First-principles data

Within GGA-PBEsol, ordered Ga0.5Al0.5P (P3m1) is found to have a lattice constant a of 3.847 Å, a lattice constant c of 6.334 Å, a density of 3.245 g/cm³ and a mean distance to the nearest neighbour of 2.359 Å.
ordered BiSbSe1.5Te1.5 (R3m) (+1% (0001) biaxial strain) was studied in PBE+D3(BJ), where its lattice constant a equals 4.248 Å, its lattice constant c equals 57.65 Å, its density equals 7.084 g/cm³, its mean distance to the nearest neighbour equals 2.991 Å, its shortest distance from Bi to its first shell of neighbours equals 2.894 Å and its longest distance from Bi to its first shell of neighbours equals 3.066 Å.
mawbyite (H2PbFe2As2O10) was studied in GGA-PBE, where its lattice constant a equals 9.344 Å, its lattice constant b equals 6.256 Å, its lattice constant c equals 7.727 Å, its density equals 5.115 g/cm³, its mean distance to the nearest neighbour equals 1.633 Å and its β of the conventional cell equals 115.0 °. When H2PbFe2As2O10 (C2/m) is measured, a = 9.066, b = 6.286, c = 7.564 Å (X-ray structure refinement, on the paper's own axes). When H2PbFe2As2O10 (carminite, Cccm) is measured, the density is 5.46 g/cm³ (X-ray cell).
Within rev-vdW-DF2, manganese phosphorus triselenide (R-3) (at p = 8 GPa) is found to have a lattice constant a of 6.129 Å, a lattice constant c of 17.73 Å, a density of 5.576 g/cm³, a mean distance to the nearest neighbour of 2.281 Å, a shortest distance from P to its first shell of neighbours of 2.190 Å and a longest distance from P to its first shell of neighbours of 2.215 Å. In experiments on MnPSe3 (R-3) at ambient pressure, a = 6.38 Å.
BiRu3Hf3AsP (P-6) was studied in GGA-PBEsol, where its lattice constant a equals 6.670 Å, its lattice constant c equals 3.892 Å, its density equals 12.78 g/cm³, its mean distance to the nearest neighbour equals 2.546 Å, its shortest distance from P to its first shell of neighbours equals 2.417 Å and its longest distance from P to its first shell of neighbours equals 2.657 Å.
Within GGA-PBEsol, tantalum tetratelluride (P4/mcc) is found to have a lattice constant a of 6.488 Å, a lattice constant c of 6.772 Å, a density of 8.053 g/cm³, a mean distance to the nearest neighbour of 2.861 Å, a shortest distance from Te to its first shell of neighbours of 2.861 Å and a longest distance from Te to its first shell of neighbours of 3.262 Å. Experimentally, it has a = 6.51, c = 6.81 Å (powder X-ray diffraction).
Within GGA-PBE, MoTiCN (P3m1) (uniaxially strained by -1% along [0001]) is found to have a lattice constant a of 2.961 Å, a lattice constant c of 5.431 Å, a density of 6.840 g/cm³, a mean distance to the nearest neighbour of 2.151 Å, a shortest distance from Mo to its first shell of neighbours of 2.167 Å and a longest distance from Mo to its first shell of neighbours of 2.237 Å.
CrMo2Ta3N6 (P3m1) was studied in GGA-PBEsol, where its lattice constant a equals 2.852 Å, its lattice constant c equals 16.90 Å, its density equals 12.14 g/cm³ and its mean distance to the nearest neighbour equals 2.152 Å.
Within GGA-PBE, NiCo4Si10 (R-3m) (-4.5% (10-10) biaxial strain) is found to have a lattice constant a of 3.876 Å, a lattice constant c of 44.44 Å, a density of 5.196 g/cm³, a mean distance to the nearest neighbour of 2.245 Å, a shortest distance from Si to its first shell of neighbours of 2.214 Å and a longest distance from Si to its first shell of neighbours of 2.775 Å.
Within GGA-PBE, Au3Co3Fe2 (Pmmm) is found to have a lattice constant a of 3.808 Å, a lattice constant b of 3.833 Å, a lattice constant c of 7.622 Å, a density of 13.12 g/cm³, a mean distance to the nearest neighbour of 2.625 Å and a shortest distance from Fe to its first shell of neighbours of 2.583 Å.
Within GGA-PBE, low quartz (silicon dioxide) (+1% (0001) biaxial strain) is found to have a lattice constant a of 5.080 Å, a lattice constant c of 5.506 Å, a density of 2.433 g/cm³, a mean distance to the nearest neighbour of 1.626 Å, a shortest distance from O to its first shell of neighbours of 1.626 Å and a longest distance from O to its first shell of neighbours of 1.628 Å. In experiments on unstrained SiO2 (quartz, P3121), a = 4.9, c = 5.4 Å (single crystal). In experiments on unstrained SiO2 (α-quartz (low quartz), P3121), the density is 2.65 g/cm³.
indium bismuthide (P4/nmm) (uniaxially strained by +1.2% along [001]) was studied in GGA-PBE, where its lattice constant a equals 4.944 Å, its lattice constant c equals 5.148 Å, its density equals 8.544 g/cm³, its mean distance to the nearest neighbour equals 3.157 Å, its shortest distance from Bi to its first shell of neighbours equals 3.157 Å and its longest distance from Bi to its first shell of neighbours equals 3.157 Å. In the lab, unstrained InBi (tetragonal PbO (B10) type, P4/nmm) shows a = 5.015 Å (X-ray diffraction).
PtPd3SiGe3 (Pm) (+2% biaxial strain in the (001) plane) was studied in GGA-PBE, where its lattice constant a equals 5.906 Å, its lattice constant b equals 3.675 Å, its lattice constant c equals 6.114 Å, its density equals 9.514 g/cm³, its mean distance to the nearest neighbour equals 2.510 Å and its shortest distance from Ge to its first shell of neighbours equals 2.530 Å.
Within GGA-PBEsol, Mg2CaSb2 (P-3m1) (+1.5% (0001) biaxial strain) is found to have a lattice constant a of 4.712 Å, a lattice constant c of 7.388 Å, a density of 3.883 g/cm³, a mean distance to the nearest neighbour of 2.948 Å, a shortest distance from Mg to its first shell of neighbours of 2.872 Å and a longest distance from Mg to its first shell of neighbours of 2.906 Å. In the lab, unstrained Mg2CaSb2 (Al2CaSi2 type, P-3m1) shows a density of 3.95 g/cm³ (direct density measurement). In the lab, unstrained Mg2CaSb2 (CaAl2Si2 type, trigonal, P-3m1) shows a = 4.66, c = 7.58 Å (literature diffraction).
19H-silicon carbide was studied in GGA-PBEsol, where its lattice constant a equals 3.080 Å, its lattice constant c equals 47.87 Å, its density equals 3.216 g/cm³, its mean distance to the nearest neighbour equals 1.886 Å and its shortest distance from Si to another atom equals 1.885 Å. Experimentally, it has a = 3.08, c = 47.85 Å (19H). Experimentally, SiC (phase not stated) has a density of 3.16 g/cm³.
BaSrHf2O6 (Cmmm) was studied in GGA-PBEsol, where its lattice constant a equals 8.209 Å, its lattice constant b equals 8.253 Å, its lattice constant c equals 4.149 Å, its density equals 8.009 g/cm³, its mean distance to the nearest neighbour equals 2.207 Å and its shortest distance from Ba to its first shell of neighbours equals 2.769 Å.
Within PBE+D3(BJ), BiSbSeTe2 (P2_1/m) is found to have a lattice constant a of 7.356 Å, a lattice constant b of 4.243 Å, a lattice constant c of 10.15 Å, a density of 7.177 g/cm³, a mean distance to the nearest neighbour of 2.990 Å and a β of the conventional cell of 103.9 °.
hexagonal rubidium antimonide (uniaxially strained by -3% along [1-100]) was studied in GGA-PBEsol, where its lattice constant a equals 6.171 Å, its lattice constant c equals 11.17 Å, its density equals 3.338 g/cm³, its mean distance to the nearest neighbour equals 3.636 Å, its shortest distance from Rb to its first shell of neighbours equals 3.563 Å and its longest distance from Rb to its first shell of neighbours equals 4.126 Å. Experimentally, unstrained Rb3Sb (Na3As type, P63/mmc) has a = 6.283, c = 11.18 Å. Experimentally, unstrained Rb3Sb (cubic) has a density of 3.64 g/cm³ (X-ray density).
Mo5TaN6 (C2/m) was studied in DFT-LDA, where its lattice constant a equals 14.68 Å, its lattice constant b equals 2.830 Å, its lattice constant c equals 5.635 Å, its density equals 10.57 g/cm³, its mean distance to the nearest neighbour equals 2.146 Å and its β of the conventional cell equals 90.03 °.
InGa2AlO6 (Cm) was studied in GGA-PBEsol, where its lattice constant a equals 12.24 Å, its lattice constant b equals 3.093 Å, its lattice constant c equals 6.042 Å, its density equals 5.642 g/cm³, its mean distance to the nearest neighbour equals 1.881 Å and its β of the conventional cell equals 103.9 °.
Within PBE+D3(BJ), SnMo3S8 (Pmm2) (+1.2% (010) biaxial strain) is found to have a lattice constant a of 3.264 Å, a lattice constant b of 11.83 Å, a lattice constant c of 5.864 Å, a density of 4.864 g/cm³, a mean distance to the nearest neighbour of 2.432 Å and a shortest distance from Mo to its first shell of neighbours of 2.408 Å.
Ge2InSbTe5 (P-3m1) was studied in rev-vdW-DF2, where its lattice constant a equals 4.233 Å, its lattice constant c equals 34.62 Å, its density equals 6.306 g/cm³, its mean distance to the nearest neighbour equals 2.930 Å, its shortest distance from In to its first shell of neighbours equals 2.936 Å and its longest distance from In to its first shell of neighbours equals 3.107 Å. In experiments on Ge2InSbTe5 (P-3m1), the density is 6.4356 g/cm³ (trigonal, X-ray density from lattice parameters).
Within GGA-PBEsol, ordered BaHf0.5Zr0.5O3 (P4/mmm) (at p = 3 GPa) is found to have a lattice constant a of 4.140 Å, a lattice constant c of 8.282 Å, a density of 7.490 g/cm³, a mean distance to the nearest neighbour of 2.236 Å, a shortest distance from Hf to its first shell of neighbours of 2.057 Å and a longest distance from Hf to its first shell of neighbours of 2.070 Å.
PbLaLiP2 (Pmmm) was studied in GGA-PBEsol, where its lattice constant a equals 4.025 Å, its lattice constant b equals 4.125 Å, its lattice constant c equals 6.402 Å, its density equals 6.484 g/cm³ and its mean distance to the nearest neighbour equals 2.673 Å.